Simulation summary

When Pt2CuAl5 (Pm) is calculated with DFT (PBEsol), the mean distance d_avg of the 13 nearest atoms from the Pt site is 2.800 angstrom.
When WMo2S6 (P3m1) is calculated with DFT (PBEsol), the hole conductivity effective mass (directional harmonic mean) is 0.657 m_e.
We ran GW (G₀W₀@PBE) on ordered Zr0.5Ti0.5O2 (I-4m2) (-3% biaxial strain parallel to (001)) and found that its computed VBM–CBM gap is 4.3 eV. Experiment gives unstrained Zr0.5Ti0.5O2 (alloy, Pbcn) a band gap of 3.65 eV (diffuse reflectance at room temperature).
We ran DFT (r2SCAN) on ordered Ga0.75Al0.25N (Cm) and found that its mean atomic volume is 11 Å^3/atom.